Calculated properties

| crystal | symmetry | system | theory | remark | volume [Å³/atom] | observed |
|---|---|---|---|---|---|---|
| monoclinic WReS2Te2 | #6 | - | PBE+D3(BJ) | - | 21.8 | - |
| KLiSb2F12 | R-3m | - | GGA-PBEsol | - | 18.5 | - |
| CdHgS2 | P3m1 | -2% uniaxial strain along [0001] | PET-MAD-S 1.6 (machine-learned potential) | - | 25.6 | - |
| trigonal W2Mo2S5Se3 | #156 | - | GFN1-xTB (tight binding) | doubtful: it relaxed to a cell whose proportions differ from the given one's by over 8% | 18.0 | - |
| CsCl-type AgLa | #221 | +2% biaxial strain in the (001) plane | PET-MAD-S 1.6 (machine-learned potential) | - | 27.4 | unstrained AgLa (Pm-3m): volume = 26.58 Å³/atom (diffraction) |
| hexagonal Nb4VN5 | #187 | -1% biaxial strain in the (0001) plane | GGA-PBEsol | - | 10.1 | - |
| Ni3Pb2S2 | R-3m | +1% biaxial strain in the (0001) plane | PET-OMat-S (machine-learned potential) | - | 18.4 | unstrained Ni3Pb2S2 (R-3m): volume = 17.51 Å³/atom (diffraction) |
| rhombohedral ordered Mg0.5Zn0.5Te | #166 | - | vdW-DF-C09 | - | 24.6 | - |
| trigonal Sc5RuN6 | #164 | - | GGA-PBE | - | 11.1 | - |
| orthorhombic ordered W0.25Mo0.75S2 | #44 | -0.5% biaxial strain in the (010) plane | PBE+D3(BJ) | - | 17.2 | - |
| ZnSe | - | -0.75% biaxial strain in the (110) plane | GGA-PBEsol | - | 22.2 | unstrained ZnSe (F-43m): volume = 22.76 Å³/atom (diffraction) |
| orthorhombic TiSnS4 | #74 | -0.75% biaxial strain in the (100) plane | PET-OMAD-S (machine-learned potential) | - | 20.8 | - |
| chalcopyrite AgGaS2 | I-42d | - | PET-OMAD-S (machine-learned potential) | - | 21.0 | volume = 21.30 Å³/atom (diffraction) |
| orthorhombic HfRuTiN3 | #44 | - | GGA-PBEsol | - | 10.6 | - |
| hcp Ir | P63/mmc | -1% biaxial strain in the (0001) plane | MEAM (force field) | - | 14.0 | unstrained Ir (Fm-3m): volume = 14.15 Å³/atom (diffraction) |
| tetragonal NaScTe2 | #140 | - | MACE-MPA-0 (machine-learned potential) | - | 31.3 | - |
| orthorhombic ordered Si1.5Ge0.5C | #36 | at 4 GPa | PET-MAD-S 1.6 (machine-learned potential) | doubtful: it relaxed to a cell whose proportions differ from the given one's by over 8% | 12.7 | - |
| rhombohedral V2CSi | #166 | - | GGA-PBEsol | - | 11.3 | - |
| tetragonal Ti7C3N4 | #107 | at 1.5 GPa | GFN1-xTB (tight binding) | - | 9.4 | - |
| tetragonal ordered Hf0.25Zr0.75O2 | #121 | -1.5% biaxial strain in the (110) plane | GGA-PBEsol | - | 10.9 | - |
| Si2N2O | Cmc21 | - | GGA-PBEsol | - | 12.1 | volume = 11.81 Å³/atom (diffraction) |
| Ta3SiGe4 | P-43m | - | r²SCAN | - | 24.1 | - |
| orthorhombic Ge5Si | #44 | +1% biaxial strain in the (001) plane | GGA-PBEsol | - | 22.7 | - |
| monoclinic Co2Ni3Cu2 | #8 | +0.8% uniaxial strain along [001] | EAM (force field) | - | 11.2 | - |